Simulation summary

When Bi6Te5Se [P3m1] is calculated with LDA, the volume is 32.3 Å3/atom.
When Br6K2Sn [P4/mnc] is calculated with r2SCAN, the volume is 33.2 Å3/atom.
We ran PBE+D3(BJ) on LiSe6Ti3 [P-3m1] and found that its volume is 19.4 Å3/atom.
When m-HfO2 (+3% (100) biaxial strain) is calculated with PBE, the volume is 12.3 Å3/atom. Measurements on unstrained HfO2 (P21/c) find a volume of 11.53 Å³/atom (diffraction).
When Mg7Ta [Fm-3m] (uniaxially strained by +2% along [001]) is calculated with PBE, the volume is 21.2 Å3/atom.
When Br4Na2Zn [Pnma] is calculated with PET-OMat-S (machine-learned potential), the volume is 31.4 Å3/atom. When it is measured, the volume is 29.81 Å³/atom (diffraction).
We ran PBE+D3(BJ) on MoOS [P4/nmm] and found that its volume is 13.5 Å3/atom.
When Ge2HfO8Zr [I-4] is calculated with PBE, the volume is 10.7 Å3/atom.
We ran WC on AsGaInP [Cm] and found that its volume is 24.6 Å3/atom.
We ran LDA on Cu4ErPt [F-43m] and found that its volume is 13.5 Å3/atom.
We ran PBE on Mg3Zn5O8 [Imm2] (-0.75% biaxial strain in the (010) plane) and found that its volume is 12.8 Å3/atom.
When KNa2Te3 [P-62m] is calculated with SevenNet-l3i5 (machine-learned potential), the volume is 36.9 Å3/atom.
When CaO6PbTi2 [P4mm] (uniaxially strained by +0.75% along [110]) is calculated with MACE-MPA-0 (machine-learned potential), the volume is 13.7 Å3/atom.
We ran PBEsol on ordered HgSe0.5Te0.5 [R-3m] and found that its volume is 25.0 Å3/atom.
When FeNi6Pt [P4/mmm] is calculated with SevenNet-l3i5 (machine-learned potential), the volume is 11.4 Å3/atom.
We ran PBE on SiGeN2O [Cc] (-2% uniaxial strain along [100]) and found that its volume is 13.0 Å3/atom.
When rock-salt ZrN [Fm-3m] is calculated with PET-MAD-S 1.6 (machine-learned potential), the volume is 12.2 Å3/atom. When it is measured, the volume is 11.99 Å³/atom (diffraction).
We ran PET-MAD-S 1.6 (machine-learned potential) on ordered Sn0.1Si0.4Ge0.5 [I-4] (uniaxially strained by +0.5% along [001]) and found that its volume is 22.7 Å3/atom.
We ran GFN1-xTB (tight binding) on ordered GaAs0.8Sb0.2 [R3m] (-1% (10-10) biaxial strain) and found that its volume is 24.8 Å3/atom.
We ran PET-MAD-S 1.6 (machine-learned potential) on B2 MoTa and found that its volume is 16.8 Å3/atom.
When AlBN2 [R3m] is calculated with PET-MAD-S 1.6 (machine-learned potential), the volume is 8.2 Å3/atom.
We ran r2SCAN on LiNbO3-type NiO3Ti (-2% (0001) biaxial strain) and found that its volume is 9.8 Å3/atom. Experimentally, unstrained NiO3Ti (R-3) has a volume of 10.11 Å³/atom (diffraction).
We ran PBEsol on Hf4SnGeSi2O16 [P-4m2] (-0.8% uniaxial strain along [001]) and found that its volume is 11.4 Å3/atom.
When SiGe [P-6m2] is calculated with PBEsol, the volume is 21.2 Å3/atom.
We ran LDA on BaBrF [F-43m] (at 4 GPa) and found that its volume is 26.2 Å3/atom. In experiments on BaBrF (P4/nmm) at ambient pressure, the volume is 25.20 Å³/atom (diffraction).
We ran PBE on cubic perovskite O3PbTi (optimized from Pm-3m input geometry) and found that its volume is 12.5 Å3/atom. Experimentally, O3PbTi (P4mm) has a volume of 12.62 Å³/atom (298 K, diffraction).
We ran PBEsol on ZnIn2O4 [I4/mmm] and found that its volume is 11.9 Å3/atom.
When L12 Ga3Sc [Pm-3m] is calculated with PBEsol, the volume is 16.6 Å3/atom. As measured, it has a volume of 17.17 Å³/atom (diffraction).
When ordered Cd0.8Hg0.2S [Imm2] is calculated with LDA, the volume is 23.8 Å3/atom.
We ran PBE on CrSn8Y2 [P4/mmm] and found that its volume is 25.4 Å3/atom.
When GaIn3SSe3 [P3m1] (+1% (0001) biaxial strain) is calculated with PBE+D3(BJ), the volume is 27.7 Å3/atom.
We ran PBE on CuMgP2Sr [P3m1] and found that its volume is 21.3 Å3/atom.